When MoIr2Cu [P4/mmm] is calculated with HSEsol, the θD from the mean sound velocity is 409.4 K.
When CsRb3Se2 [P-4m2] is calculated with N12, the V/N is 45.1 A^3/atom.
When TiAl2 [Cmmm] (ε_biax = -3% in the (100) plane) is calculated with HSE06, the D(E) averaged from about 0.2 eV below to about 0.2 eV above EF is 0.288 states/eV per atom, the strain energy per atom is 23.19 meV per atom and the average in-plane stress (tensile positive) is -8.420 GPa.
We ran r²SCAN on ScInN2 [R-3m] (at 6 GPa) and found that its relative volume change is -2.796 %.
When Na2AcLuSe4 [P2/m] is calculated with HSE06 (remark: without LO-TO splitting), the ω_max(Γ) is 177 cm⁻¹.
When ScAgZnSn [Pmmm] is calculated with r²SCAN, the heat of formation is -0.34 eV/atom.
When SnPbGe7Si [Cm] is calculated with PET-OMAD-S (machine-learned potential), the VRH shear modulus G is 29.16 GPa, the Young's modulus (Voigt–Reuss–Hill average) is 74.51 GPa, the maximum zone-centre phonon frequency ω_max of the modelled cell is 348.8 cm⁻¹, the mixing energy relative to Sn2Ge7Si and Pb2Ge7Si in the Imm2 structure is 0.816 meV per atom, the VRH Poisson's ratio is 0.277 and the longitudinal acoustic velocity (polycrystalline average) is 4.078 km s⁻¹.
When CsNaO [P4/nmm] is calculated with SevenNet-l3i5+D3(BJ) (machine-learned potential), the elastic constant C11 is 67.60 GPa, the elastic constant C12 is 4.21 GPa, the elastic constant C13 is 14.60 GPa, the elastic constant C33 is 6.18 GPa and the elastic constant C44 is 6.54 GPa.
When CsNaTiO3 [Cmcm] is calculated with LDA, the V/N is 14.9 A^3/atom.
When PbZn2SeTe2 [Cm] is calculated with HSE06, the calculated VBM–CBM gap is 1.56 eV.
When Ca3PbF8 [Pm-3m] (+1.6% biaxial strain in the (001) plane, other dimensions held) is calculated with PBEsol, the calculated VBM–CBM gap is 4.90 eV.
We ran M06-HF on MgZn3S2Se2 [R3m] and found that its calculated minimum vertical band gap is 7.742 eV.
We ran HSE06 on SrCuSeF [P4/nmm] and found that its calculated minimum vertical band gap is 2.417 eV. In the lab, SrCuSeF (P4/nmm) shows an optical gap of 2.8 eV (at an unstated temperature, by optical transmission, on a film).
We ran rSCAN on Sn2SiC [P3m1] and found that its D(E) averaged from about 0.2 eV below to about 0.2 eV above EF is 0.136 states/eV per atom.
We ran r²SCAN on CaMg2P2 [P-3m1] (-3.6% strain applied along the [0001] axis) and found that its strain averaged over the two transverse directions is 0.693 %.
When LaNiZn4 [P-6m2] is calculated with r²SCAN, the crystal density is 7.499 g/cm3, the mean NN distance is 2.660 Å, the unit cell dimension a is 5.289 Å, the c lattice constant is 4.197 Å and the mean distance d_avg of the 18 nearest atoms from the La site is 3.269 Å.
We ran HISS on Hf2ZrRuN4 [P4mm] and found that its D(E) averaged from about 0.2 eV below to about 0.2 eV above EF is 0.239 states/eV per atom.
We ran r²SCAN on W2MnRu [Fm-3m] (remark: doubtful) and found that its average electron speed at the Fermi level is 2.945 10⁵ m/s.
When Ag3TaSe4 [P-43m] is calculated with PET-OMat-S (machine-learned potential), the VRH shear modulus G is 13.17 GPa, the Young's modulus (Voigt–Reuss–Hill average) is 32.25 GPa, the elastic constant C11 is 41.66 GPa, the elastic constant C12 is 8.47 GPa, the elastic constant C44 is 11.27 GPa and the VRH Poisson's ratio is 0.225.
When SnSi3Ge4 [P3m1] is calculated with PBEsol, the V/N is 23.0 A^3/atom.
We ran HSE06 on Cu2InO4 [I41/a] and found that its heat of formation is -0.84 eV/atom.
When ZrTi2Pd3Zn6 [Imm2] is calculated with r²SCAN+D3(BJ), the D(E) averaged from about 0.4 eV below to about 0.4 eV above EF is 0.435 states/eV per atom and the mixing energy relative to TiPdZn2 and ZrPdZn2 in the F-43m structure is 2.750 meV per atom.
We ran HSE06 on In3Al2N4Sb [R3m] and found that its V/N is 16.4 A^3/atom.
When Mg2LaTaO6 [C2/m] is calculated with r²SCAN, the me* is 0.62 m_e.
We ran MACE-MPA-0 (machine-learned potential) on Fe6SnGe [P4/mmm] (remark: without LO-TO splitting) and found that its ω_max(Γ) is 237 cm⁻¹.
When manganese carbodiimide [R-3m] is calculated with revPBE0, the largest local magnetic moment (spin contribution) is 4.483 Bohr magnetons.
When Pt2NiGa [P4/mmm] (under +6.75% shear between [001] and [100]) is calculated with r²SCAN (remark: without LO-TO splitting), the ω_max(Γ) is 253 cm⁻¹.
We ran HSE12 on CaMg5As4 [P-3m1] (ε_biax = -4.5% in the (10-10) plane, all other strains zero) and found that its lowest ω_opt(Γ) (< 0 if imaginary) is 77.35 cm⁻¹.
We ran AM05 on Si3C [Pmn21] (ε_biax = -1.5% in the (100) plane, all other strains zero) and found that its D(E) averaged from about 0.2 eV below to about 0.2 eV above EF is 0.113 states/eV per atom, its strain energy per atom is 7.514 meV per atom and its average in-plane stress (tensile positive) is -5.644 GPa.
When Mo3S5Se [P3m1] is calculated with optPBE-vdW, the heat of formation is -0.95 eV/atom.
We ran HSE06+BSE on CsAcS2 [R-3m] and found that its refractive index at 589 nm including excitonic effects is 2.305.
We ran r²SCAN on LaPtIn3 [I4mm] (ε_biax = +2% in the (001) plane) (remark: without LO-TO splitting) and found that its ω_max(Γ) is 191 cm⁻¹.